First-principles data

According to r2SCAN+SOC, orthorhombic intermetallic Mo2Ru3Ag3 [No. 38] has a calculated energy band gap of 0.00 eV. According to LDA (VWN), orthorhombic intermetallic LaNi3Ag2 [No. 65] has a calculated energy band gap of 0.00 eV. At the HSE level, trigonal barium titanium niobium oxide BaTiNb2O8 [No. 164] (+3% uniaxial strain along [11-20], other dimensions held) shows a calculated energy band gap of 4.47 eV. According to HISS, monoclinic CsRb2NbSe3Te [No. 8] (+3% uniaxial strain along [010]) has a calculated energy band gap of 2.93 eV. According to HSE, NiRu2Al3 [P-3m1] has a calculated energy band gap of 0.00 eV. According to r²SCAN, tetragonal intermetallic Zr2TiGa [No. 123] (on the lattice of Zr2TiSn) has a calculated energy band gap of 0.00 eV. At the r²SCAN level, rhombohedral titanium gallium nitride Ti2GaN [No. 166] (+2.25% shear strain between [1-100] and [0001]) shows a calculated energy band gap of 0.00 eV. At the HSE level, rhombohedral Sc2AsPO6 [No. 160] shows a calculated energy band gap of 4.98 eV. According to r2SCAN+SOC, cubic intermetallic ZrAuCu4 [No. 216] (-1.6% biaxial strain in the (111) plane) has a calculated energy band gap of 0.00 eV. According to GGA-PBEsol, cubic barium aluminum tantalate (Ba2AlTaO6) [No. 225] (+1.5% uniaxial strain along [001]) has a calculated energy band gap of 3.53 eV. According to HSEsol, Zr4CN2 [I-4m2] has a calculated energy band gap of 0.00 eV. According to HSE, rhombohedral cesium bismuth selenide CsBiSe2 [No. 160] has a calculated energy band gap of 1.57 eV. According to GGA-PBEsol, orthorhombic tin germanide SnGe9 [No. 44] has a calculated energy band gap of 0.00 eV. When Ge0.9Sn0.1 (alloy, Fd-3m) is measured, the smallest direct gap is 0.53 eV (film, 59 nm, 82 K, photovoltage spectroscopy). According to HSE, tetragonal beryllium mercury sulfide BeHg4S5 [No. 82] has a calculated energy band gap of 1.19 eV. At the r²SCAN level, monoclinic Y2Co2CSi2 [No. 12] (at 1.5 GPa) shows a calculated energy band gap of 0.00 eV. At the HSE level, tetragonal intermetallic TaNb3 [No. 129] (on the lattice of TaW3) shows a calculated energy band gap of 0.00 eV. At the SCAN0 level, monoclinic TlNbOBr4 [No. 5] shows a calculated energy band gap of 2.75 eV. According to HSE, tetragonal K2CdSiSe4 [No. 121] has a calculated energy band gap of 1.79 eV. According to TPSSh, h-magnesia [No. 194] (-1.5% biaxial strain in the (11-20) plane) has a calculated energy band gap of 4.43 eV. In the lab, unstrained MgO (Fm-3m) shows a band gap of 7.8 eV (direct). At the HSE level, tetragonal WMoVCrC2 [No. 99] shows a calculated energy band gap of 0.00 eV. At the HSE level, Y3CuZn2 [P-3m1] shows a calculated energy band gap of 0.00 eV. At the GGA-PBEsol level, rhombohedral indium gallium nitride In2Ga5N7 [No. 160] shows a calculated energy band gap of 0.24 eV. According to GGA-PBEsol, Cs2RbZn3H9 [R-3m] has a calculated energy band gap of 0.00 eV. At the HSE level, SrPbFeBiO6 [F-43m] (on the lattice of SrPbFeNbO6) (remark: doubtful) shows a calculated energy band gap of 1.71 eV. At the HSE level, Cd4Zn3S6Se [R3m] (-1% biaxial strain in the (0001) plane) shows a calculated energy band gap of 1.68 eV. According to HSE, tetragonal lanthanum silver telluride LaAgTe [No. 129] has a calculated energy band gap of 0.00 eV. According to DFT-LDA, Y4ScAlN6 [C2/m] has a calculated energy band gap of 0.26 eV. At the HSE level, MoO3-II [P21/m] shows a calculated energy band gap of 3.29 eV. In experiments on MoO3 (α, orthorhombic), the band gap is 3.0 eV (bulk, approximate value). At the GGA-PBEsol level, orthorhombic Sc2S2Te [No. 71] (+3% biaxial strain in the (100) plane) shows a calculated energy band gap of 0.41 eV. At the r²SCAN level, MgHgS2 [Pmc21] shows a calculated energy band gap of 1.63 eV. At the SCAN+rVV10 level, monoclinic MgAu2SiSSe3 [No. 8] shows a calculated energy band gap of 0.49 eV. According to HSE, Y3CuPbS7 [P63] has a calculated energy band gap of 1.57 eV.